DFT results

NbAu [Pnma, #62] by DFT-LDA => density of states within about 0.4 eV of the Fermi level 0.827 states/eV per atom
La<sub>2</sub>TeS [R-3m, #166] by HSE => volume 29.3 Å³ per atom
CdHg<sub>3</sub>Zn<sub>4</sub>Se<sub>8</sub> [P3m1, #156], (10-10) biaxial strain, ε = -1.6% by r²SCAN => energy relative to the unstrained cell 3.677 meV/atom, mean in-plane stress, positive in tension -1.421 GPa
Mn<sub>3</sub>CoIn<sub>4</sub> [P4/mmm, #123], cell parameters taken from Mn<sub>3</sub>CoSn<sub>4</sub> by GGA-PBEsol (remark: doubtful) => calculated band gap 0.00 eV
WPt<sub>2</sub>Co [Cmcm, #63] by GGA-PBEsol => volume 13.8 Å³ per atom
Ta<sub>2</sub>GaSe<sub>2</sub> [R-3m, #166], (0001) biaxial strain, ε = +1.5% by OFR2 => density of states within about 0.2 eV of the Fermi level 0.456 states/eV per atom
InGa<sub>2</sub>P<sub>2</sub>Sb [Imm2, #44], (010) biaxial strain, ε = +1% by GGA-PBEsol => volume 24.6 Å³ per atom
Mn<sub>2</sub>Fe<sub>3</sub>Pt<sub>2</sub>Ni [Pmm2, #25] by r²SCAN (remark: not the ground state; doubtful) => lattice constant a 3.502 Å
Ni<sub>5</sub>GeS<sub>2</sub> [I4/mmm, #139] by r²SCAN+rVV10 => volume 13.3 Å³ per atom
C<sub>4</sub>H<sub>12</sub>Br<sub>4</sub>FeP [F-43m, #216], (001) biaxial strain, ε = +2% by DSH => magnetic moment 0.23 μB per atom
Te [R-3, #148], at a pressure of 0.5 GPa by PET-OMAD-S (machine-learned potential) => volume 32.0 Å³ per atom; vs lab value: Te (P3121) at ambient pressure: volume 33.94 Å³/atom (diffraction)
Ti<sub>4</sub>Ir<sub>3</sub> [R-3, #148] by GGA-PBEsol => density of states within about 0.4 eV of the Fermi level 0.997 states/eV per atom
LaPt [P6<sub>3</sub>/mmc, #194] by PET-OMat-S (machine-learned potential) => shear modulus (Hill average) 26.00 GPa, Young's modulus (Hill average) 70.46 GPa, elastic constant C11 112.0 GPa, elastic constant C12 68.77 GPa, elastic constant C13 61.41 GPa, elastic constant C33 123.0 GPa
CaMgCu2Sb2 [P-3m1] by WC => density of states within about 0.2 eV of the Fermi level 0.102 states/eV per atom
Sr2HfNiO6 [P4/mmm], P4/mmm order with 33% unlike pairs by PBEsol+SOC => largest spin moment on one atom 0.322 μB, largest orbital moment on one atom, in size 0.096 μB
TiZr<sub>3</sub>SSe<sub>7</sub> [P3m1, #156], (0001) biaxial strain, ε = +2.4% by vdW-DF3-opt2 => calculated band gap 0.20 eV
BaPbSeTe [R3m] by GGA-PBEsol => formation energy -1.14 eV per atom
ScTa<sub>6</sub>Nb<sub>2</sub> [P-3m1, #164] by SCAN (remark: doubtful) => density of states within about 0.2 eV of the Fermi level 1.173 states/eV per atom
RhPdBi [P4/nmm, #129] by r²SCAN => volume 18.8 Å³ per atom
Sc8C2N2Se3S [C2/m], -4.5% biaxial strain in the (001) plane by WC => density of states within about 0.4 eV of the Fermi level 0.262 states/eV per atom
MgZrRuRh [P4/nmm, #129] by GGA-PBEsol => density of states within about 0.4 eV of the Fermi level 0.444 states/eV per atom
Ca3Sc2ZrO9 [P-3m1] by vdW-DF-cx => density of states within about 0.4 eV of the Fermi level 0.724 states/eV per atom
ZnCdTe<sub>2</sub> [P-4m2, #115] by GGA-PBEsol => electron effective mass 0.07 electron masses
MoTlOF<sub>2</sub> [P4/mmm, #123] by r²SCAN (remark: doubtful) => magnetic moment 0.21 μB per atom